{"compound": "KBaInBr6", "space_group": "#163", "method": "r2SCAN+rVV10", "average volume per atom [Å³ per atom]": 37}
{"compound": "Tl3InV2Cl9", "space_group": "#12", "method": "r2SCAN+U+rVV10", "average volume per atom [Å³ per atom]": 28}
{"compound": "Zr5GeSb3", "space_group": "#193", "method": "r2SCAN", "average volume per atom [Å³ per atom]": 21}
{"compound": "TiNb6Au", "space_group": "#38", "method": "r2SCAN", "average volume per atom [Å³ per atom]": 18}
{"compound": "Cs2SnIBrCl2", "space_group": "#107", "method": "r2SCAN+rVV10", "average volume per atom [Å³ per atom]": 40}
{"compound": "Bi2CdGeO6", "space_group": "Pbcn", "method": "r2SCAN", "average volume per atom [Å³ per atom]": 15}
{"compound": "EuAmZrVO6", "space_group": "#8", "method": "r2SCAN+U", "average volume per atom [Å³ per atom]": 13}
{"compound": "CaPd2Zn10", "space_group": "#69", "method": "r2SCAN", "average volume per atom [Å³ per atom]": 16}
{"compound": "La2O2(O2)", "space_group": "#71", "method": "r2SCAN", "average volume per atom [Å³ per atom]": 17}
{"compound": "La5RuIn", "space_group": "P4/mmm", "method": "r2SCAN", "average volume per atom [Å³ per atom]": 31}
{"compound": "Tm3CuO6", "space_group": "#2", "method": "r2SCAN", "average volume per atom [Å³ per atom]": 12}
{"compound": "ZrTiBi", "space_group": "P4/nmm", "method": "r2SCAN", "average volume per atom [Å³ per atom]": 22}
{"compound": "CsAgCaCl4", "space_group": "P21/m", "method": "r2SCAN+rVV10", "average volume per atom [Å³ per atom]": 29}
{"compound": "Cs6HfS4", "space_group": "P63mc", "method": "r2SCAN+rVV10", "average volume per atom [Å³ per atom]": 40}
{"compound": "ZrTi6Sn4", "space_group": "R-3m", "method": "r2SCAN", "average volume per atom [Å³ per atom]": 20}
{"compound": "V3SIBr6", "space_group": "#8", "method": "r2SCAN+U+rVV10", "average volume per atom [Å³ per atom]": 27}
{"compound": "ordered SrPt2In0.5Ga1.5", "space_group": "#115", "method": "r2SCAN", "average volume per atom [Å³ per atom]": 21}
{"compound": "TlLaSnCl6", "space_group": "#163", "method": "r2SCAN+rVV10", "average volume per atom [Å³ per atom]": 33}
{"compound": "Rb4LiCd3F12", "space_group": "#229", "method": "r2SCAN", "average volume per atom [Å³ per atom]": 16}
{"compound": "K2CeHo2S6", "space_group": "#12", "method": "r2SCAN+rVV10", "average volume per atom [Å³ per atom]": 28}
{"compound": "KCu2VSe4", "space_group": "#40", "method": "r2SCAN", "average volume per atom [Å³ per atom]": 25, "experiment": "volume = 24.37 Å³/atom (293 K, diffraction)"}
{"compound": "CsYMnI6", "space_group": "#149", "method": "r2SCAN+U+rVV10", "average volume per atom [Å³ per atom]": 48}
{"compound": "HgNi2F6", "space_group": "#162", "method": "r2SCAN+U", "average volume per atom [Å³ per atom]": 13}
{"compound": "ZrFeCo2", "space_group": "#166", "method": "r2SCAN", "average volume per atom [Å³ per atom]": 14}